Simulation summary

When Sr15Ti6Tc4O35 (Immm, orthorhombic) is calculated with r²SCAN, the V/N is 13.1 Å3/atom.

We ran r2SCAN+rVV10 on Al5BiP4 (Pca2_1, orthorhombic) and found that its V/N is 22.0 Å3/atom.

We ran HSE on Cu2VO5 (P-1) and found that its V/N is 12.4 Å3/atom.

We ran r²SCAN on MgVN2 (P2/c, monoclinic) and found that its V/N is 9.4 Å3/atom.

We ran r²SCAN on Mo3B (P4_2/n, tetragonal) and found that its V/N is 13.1 Å3/atom.

When iron trigallide (P6_3/mmc, hexagonal) is calculated with r²SCAN, the V/N is 14.7 Å3/atom. When FeGa3 (P42/mnm) is measured, the volume is 16.07 Å³/atom (diffraction).

When GaTi3O6 (Pmn2_1, orthorhombic) is calculated with r2SCAN+U, the V/N is 11.6 Å3/atom.

When Sb2S (R-3m, rhombohedral) is calculated with r2SCAN+rVV10, the V/N is 35.4 Å3/atom.

We ran r²SCAN on Zr2IrPd5 (P4/mmm, tetragonal) and found that its V/N is 15.9 Å3/atom.

When HfMo2Mn (Cm) is calculated with r²SCAN, the V/N is 16.5 Å3/atom.

When ScAgC (I4/mmm, tetragonal) is calculated with r²SCAN, the V/N is 16.8 Å3/atom.

We ran r²SCAN on Ti3C (P-3m1) and found that its V/N is 14.3 Å3/atom.